First-principles data

1. MgTiN2 [Pnma]: r2SCAN (remark: doubtful: it includes the strain energy of another functional's geometry) formation energy -1.56 eV per atom
2. Rb2SnF6 [P-3m1], (10-10) surface, 10.7 Å film: HSE06 calculated smallest direct gap 7.604 eV
3. NaH [Fm-3m], Al_Na, 1 in 16: PET-OMat-S (machine-learned potential) substitution energy 2.20 eV
4. rutile-type SiO2, neutral V_Si, 24-atom cell, Si-rich: r2SCAN (remark: doubtful: it includes the strain energy of another functional's geometry) formation energy 14.97 eV
5. Ge3Sn2SiN8 [Pm]: PBEsol+D3 mean electron effective mass 0.23 electron masses
6. W2MoSi3Ge3 [C2]: PBE energy of mixing from W2MoSi6 and W2MoGe6 in the C222 structure 34.58 meV/atom
7. Ni2ZnGa [P4/mmm], (110) slab, 8.1 Å film: SevenNet-0 (machine-learned potential) surface energy 1.14 J/m²
8. ZrTiGeSi3 [C2]: PBE (remark: doubtful: it includes the strain energy of another functional's geometry) formation energy -0.47 eV per atom
9. Mg [Fm-3m]: r²SCAN+D4 volume 22.5 Å³ per atom [measured: Mg (P63/mmc): volume = 23.79 Å³/atom (diffraction)]
10. CrPtTe4 [P-3m1], (10-10) slab, 13.7 Å film: PBEsol mean distance to the nearest neighbour 2.631 Å, distance between the film's outermost nuclei 12.61 Å, shortest distance between two atoms 2.563 Å
11. BaPtP [P213], K_Ba, 1 in 8: MACE-MPA-0 (machine-learned potential) substitution energy 1.26 eV
12. antiperovskite Na3OCl: PBEsol mean electronic relative permittivity 2.933, long-wavelength refractive index (mean over directions) 1.712, birefringence (extraordinary less ordinary index) 0.000
13. MnFeNi2 [Pmmm]: MEAM (force field) (remark: not the ground state) shear modulus (Hill average) 69.27 GPa, Young's modulus (Hill average) 183.4 GPa
14. Cs2CrS2 [Ibam], Br substituting for S, 25% Br: rSCAN (remark: doubtful) density of states within about 0.4 eV of the Fermi level 0.195 states/eV per atom, spin polarisation near the Fermi level 99.97 %
15. w-BN, neutral B_i, 36-atom cell: HSE06 calculated widest gap near the Fermi level 2.777 eV, calculated gap between filled and empty levels 0.000 eV [measured: undoped BN (phase not stated): band gap = 6.0 eV]
16. tetragonal WSi2 [I4/mmm]: r2SCAN density of states within about 0.4 eV of the Fermi level 0.104 states/eV per atom
17. In2AlP3 [P3m1], neutral P vacancy (next to 4 In), 24-atom cell: PBE (remark: doubtful: the moment doesn't fit the electron count, so bands are partly filled on this k-mesh) net spin moment of the cell 0.637 μB, largest spin moment on one atom 0.035 μB
18. LaPt5 [P6/mmm]: PBE density of states within about 0.4 eV of the Fermi level 0.656 states/eV per atom
19. corderoite (Hg3S2Cl2), Se_Cl, 25% Se: LDA (remark: doubtful: the moment doesn't fit the electron count, so bands are partly filled on this k-mesh) net spin moment of the cell 0.568 μB, largest spin moment on one atom 0.219 μB
20. GeSiN2O [P21], (100) surface, 9.6 Å film: r2SCAN ionization potential 7.03 eV
21. Ga6TeSe3S2 [Cm], sheet, 1 layer: PBE+D3(BJ) (remark: doubtful) ionization potential 5.94 eV
22. rutile HfO2 [P42/mnm], (001) slab, 8.1 Å film: PBEsol electron affinity 2.08 eV [measured: HfO2 (phase not stated): electron affinity = 2.5 eV]
23. MnFeNi [P3m1]: MEAM (force field) bulk modulus 164 GPa
24. molybdomenite (PbSeO3): rVV10 calculated band gap 2.72 eV [measured: band gap = 3.17 eV]
25. GeSi3C3Sn [P3m1]: PBE formation energy 0.47 eV per atom
26. FeCu [P4/mmm], (110) slab, 8.7 Å film: EAM (force field) surface energy 1.53 J/m²
27. VMoCo2Si2 [P-4m2], neutral vanadium-on-molybdenum antisite, 24-atom cell, from the pure elements: SevenNet-l3i5 (machine-learned potential) formation energy -0.30 eV
28. Sb2STe2, freestanding sheet: PET-OMat-S (machine-learned potential) highest zone-centre vibration of the computed cell 209.4 cm⁻¹
29. CsPb2Br5 [I4/mcm], neutral Br vacancy (4-fold site), 32-atom cell, from the pure elements: PET-MAD-S 1.6+D3(BJ) (machine-learned potential) formation energy 2.97 eV
30. InGaNAs [P3m1], (11-20) surface, 3.8 Å film: LDA calculated smallest direct gap 1.969 eV
31. ordered Ga0.5Al1.5O3 [R-3], (11-20) slab, 9.8 Å film: LDA calculated band gap 3.38 eV [measured: Ga0.5Al1.5O3 (alloy, R-3c): band gap = 7.88 eV (film, XPS energy-loss onset)]
32. arsenopyrite-type RuSbTe: SevenNet-l3i5 (machine-learned potential) volume 22.7 Å³ per atom